{"compound": "ScBaSi", "space_group": "P4/nmm", "method": "PET-OMat-S (machine-learned potential)", "volume per atom [Å³ per atom]": 29.7}
{"compound": "Fe3CaO4", "space_group": "Pm-3m", "method": "r²SCAN", "volume per atom [Å³ per atom]": 10.7}
{"compound": "ordered In0.5Ga0.5Sb", "space_group": "I-42d", "method": "HSE06", "volume per atom [Å³ per atom]": 31.8}
{"compound": "InCo3", "space_group": "Pm-3m", "method": "SevenNet-0 (machine-learned potential)", "volume per atom [Å³ per atom]": 13.1}
{"compound": "Sc4Ru2ZnGa", "space_group": "R-3m", "method": "r²SCAN", "volume per atom [Å³ per atom]": 17.3}
{"compound": "MgS", "space_group": "P42/mnm", "method": "r²SCAN", "volume per atom [Å³ per atom]": 23.5, "observed": "MgS (Fm-3m): volume = 17.61 Å³/atom (diffraction)"}
{"compound": "ReAl12", "space_group": "Im-3", "method": "r²SCAN", "volume per atom [Å³ per atom]": 16.1}
{"compound": "Sb2Se5", "space_group": "C2/m", "method": "rev-vdW-DF2", "remark": "doubtful", "volume per atom [Å³ per atom]": 30.7}